Computed values

According to r²SCAN, cubic perovskite CsPbI3 has a calculated lowest direct band-gap energy E_dir of 1.817 eV.

According to PBEsol, famatinite (Cu3SbS4) (+1.5% biaxial strain in the (100) plane) has an electronic DOS in a window of about ±0.2 eV centered on the Fermi energy of 0.257 states/eV per atom, a strain energy per atom of 1.991 meV atom⁻¹ and an avg. in-plane stress (+ = tension) of 1.176 GPa.

According to LDA, Mg2ZnO3 in No. 139 (-1.6% uniaxial strain along [100]) (remark: without LO-TO splitting) has a maximum zone-center phonon frequency (no LO-TO splitting) of 571 cm⁻¹.

According to LDA, Ga2AlN3 in No. 119 has a mean atomic volume of 11 Å3/atom.

Experimentally, SnI4 (Pa-3) has an optical gap of 2.6 eV (film, UV-vis absorption). At the PBE0 level, SnI4 in No. 13 shows a calculated lowest direct band-gap energy E_dir of 1.827 eV.

According to PBE, Pr2V9Rh2Pd in No. 63 has a formation energy per atom of 0.0 eV/atom.

At the PBEsol level, CrTiVN3 in No. 156 (remark: doubtful: this method may have relaxed the cell to another structure than the given one) shows an electronic DOS in a window of about ±0.4 eV centered on the Fermi energy of 0.885 states/eV per atom.

At the PW91 level, Cu7In3 in No. 5 (+2% uniaxial strain along [010]) shows an electronic DOS in a window of about ±0.2 eV centered on the Fermi energy of 0.273 states/eV per atom.

According to PBEsol, YRh2Si2 in I4/mmm has an electronic DOS in a window of about ±0.2 eV centered on the Fermi energy of 0.425 states/eV per atom, a polarization-averaged intraband plasma energy of 4.283 eV, a basal-plane Drude plasma energy ħω_p of 3.678 eV, an intraband plasma energy for polarisation parallel to the c axis of 5.290 eV, an orientation-averaged ρλ product of 15.17 10⁻¹⁶ Ω m² and a ρλ figure of merit for basal-plane transport of 18.78 10⁻¹⁶ Ω m².

According to PBEsol, TiFeO4 in No. 21 has an a-axis length of 5.217 Å, a b of 9.495 Å, a c of 5.217 Å, a mass per unit volume of 4.310 g cm⁻³, a nearest-neighbor distance averaged over all atoms of 1.885 Å and a shortest Ti nearest-neighbour distance of 1.908 Å.

At the PBE level, SrCu2O2 in No. 141 shows a mean atomic volume of 15 Å3/atom.

According to PBEsol, a two-dimensional (2D) nanosheet of VBr3 (+1% biaxial strain in its plane) has a work function of 5.5 eV.